Calculated properties

Formula, Space group, Functional, Magnetization M [Bohr magnetons per atom], observed
Sr2Co2O5, P4/nbm, r2SCAN+U, 0.00, -
FeWCl6, Cc, r2SCAN+U+rVV10, 0.25, -
Na2ZnSiSe4, I-4, r2SCAN+rVV10, 0.00, -
NaGeO(AsO4), C2/c, r2SCANh, 0.00, -
BiOsTcO6, P312, r2SCAN, 0.00, -
Y2NiMnO6, P21/c, r2SCAN+U, 0.50, "saturation moment per atom 0.497 μB (polycrystal, 5 K, magnetization up to 5 T)"
Lu2Th3C, R-3m, r2SCAN, 0.00, -
CsLuMgO3, Cmcm, r2SCAN+rVV10, 0.00, -
MnF3, Fm-3m, r2SCAN+U, 1.00, -
Ra2SrMoO6, P6_3mc, r2SCAN, 0.00, -
BeCO3, P6_3/m, r2SCAN+rVV10, 0.00, -
LaFe4Si3O12, R-3, r2SCAN+U, 0.35, -